| Formula | Symmetry | System | observed | Functional | Result |
|---|---|---|---|---|---|
| paraelectric hexagonal YGaO₃ | - | at 3 GPa | - | DFT (PBEsol) | lattice constant a 3.491 Å; lattice constant c 11.42 Å; density 5.694 g/cm³; mean distance to the nearest neighbour 1.974 Å; mean distance from the Y site to its 6 nearest neighbours 2.243 Å |
| Ta2Co5Ga2Ge3 | Cmcm | - | - | DFT (PBE) | lattice constant a 5.366 Å; lattice constant b 10.10 Å; lattice constant c 12.54 Å |
| tetragonal Mg₃Zn₂O₅ | No. 139 | at 20 GPa | - | DFT (PBE) | lattice constant a 2.929 Å; lattice constant c 20.73 Å; density 5.297 g/cm³; mean distance to the nearest neighbour 2.051 Å |
| tetragonal tin(II) oxide | - | +1.5% biaxial strain in the (001) plane | unstrained SnO (litharge type (B10), P4/nmm): a = 3.793 Å; unstrained SnO (tP4, P4/nmm): density = 6.45 g/cm³ | PBE+D3(BJ) | lattice constant a 3.895 Å; lattice constant c 4.697 Å; density 6.277 g/cm³; mean distance to the nearest neighbour 2.258 Å; shortest distance from O to its first shell of neighbours 2.258 Å; longest distance from O to its first shell of neighbours 2.258 Å |
| monoclinic InGa₂P₃ | No. 8 | +2.25% uniaxial strain along [100] | - | DFT (PBEsol) | lattice constant a 14.94 Å; lattice constant b 3.917 Å; lattice constant c 9.377 Å; density 4.368 g/cm³; mean distance to the nearest neighbour 2.388 Å; shortest distance from Ga to its first shell of neighbours 2.346 Å |
| high quartz (silicon(IV) oxide) | - | - | a = 5.01, c = 5.47 Å (high quartz (hexagonal), high-temperature form), density = 2.533 g/cm³ (high quartz (hexagonal, called α in source), high-temperature form) | r2SCAN meta-GGA | lattice constant a 5.062 Å; lattice constant c 5.545 Å; density 2.433 g/cm³; mean distance to the nearest neighbour 1.609 Å |
| orthorhombic Zr₂CSi | No. 59 | - | - | DFT (PBE) | lattice constant a 3.311 Å; lattice constant b 5.162 Å; lattice constant c 7.615 Å; density 5.679 g/cm³; mean distance to the nearest neighbour 2.379 Å |
| CuSe2 | Pnnm | -0.8% biaxial strain in the (001) plane | CuSe2 (Pnnm): a = 5.025, b = 6.194, c = 3.745 Å (diffraction, on the paper's own axes) | DFT (PBEsol) | lattice constant a 4.934 Å; lattice constant b 6.063 Å; lattice constant c 3.759 Å; density 6.541 g/cm³; mean distance to the nearest neighbour 2.408 Å; shortest distance from Se to its first shell of neighbours 2.360 Å |
| LaHf3Bi5 | P-62m | - | - | DFT (PBE) | lattice constant a 9.571 Å; lattice constant c 4.625 Å; density 7.781 g/cm³; mean distance to the nearest neighbour 2.884 Å; shortest distance from Hf to its first shell of neighbours 2.814 Å; longest distance from Hf to its first shell of neighbours 2.889 Å |
| rhombohedral metallic silver | No. 166 | at 8 GPa | Ag (cubic close-packed, Fm-3m) at ambient pressure: density = 10.5 g/cm³ | r2SCAN meta-GGA | lattice constant a 2.847 Å; lattice constant c 20.86 Å; density 11.01 g/cm³; mean distance to the nearest neighbour 2.841 Å; shortest distance from Ag to its first shell of neighbours 2.841 Å; longest distance from Ag to its first shell of neighbours 2.847 Å |
| trigonal In₂PSb | No. 156 | +1% biaxial strain in the (0001) plane | - | DFT-LDA | lattice constant a 4.373 Å; lattice constant c 7.122 Å; density 5.383 g/cm³; mean distance to the nearest neighbour 2.610 Å; shortest distance from Sb to its first shell of neighbours 2.741 Å; longest distance from Sb to its first shell of neighbours 2.801 Å |
| LaGa2BO6 | R32 | - | - | DFT (PBE) | lattice constant a 5.155 Å; lattice constant c 14.56 Å; density 5.726 g/cm³; mean distance to the nearest neighbour 1.755 Å |
| stage-1 potassium graphitide | - | - | a = 4.92, b = 8.52, c = 21.4 Å (X-ray diffraction, on the paper's own axes) | DFT (PBE) | lattice constant a 4.979 Å; lattice constant b 8.624 Å; lattice constant c 21.49 Å; density 1.946 g/cm³; mean distance to the nearest neighbour 1.615 Å |
| trigonal InAl₅N₃As₃ | No. 156 | at 8 GPa | - | PBE+D3(BJ) | lattice constant a 3.042 Å; lattice constant c 22.18 Å; density 4.824 g/cm³; mean distance to the nearest neighbour 2.045 Å; shortest distance from Al to its first shell of neighbours 1.783 Å; longest distance from Al to its first shell of neighbours 1.909 Å |
| monoclinic yttrium orthotantalate | No. 4 | +1% biaxial strain in the (001) plane | unstrained YTaO4 (phase not stated): density = 7.5 g/cm³ (Nb-activated phosphor) | DFT (PBEsol) | lattice constant a 5.186 Å; lattice constant b 5.232 Å; lattice constant c 5.295 Å; density 7.796 g/cm³; mean distance to the nearest neighbour 2.040 Å; shortest distance from Ta to its first shell of neighbours 1.971 Å |
| tetragonal SrCaHf₂O₆ | No. 123 | at 12 GPa | - | DFT (PBE) | lattice constant a 5.705 Å; lattice constant c 4.033 Å; density 7.346 g/cm³; mean distance to the nearest neighbour 2.183 Å; shortest distance from Hf to its first shell of neighbours 2.017 Å; longest distance from Hf to its first shell of neighbours 2.017 Å |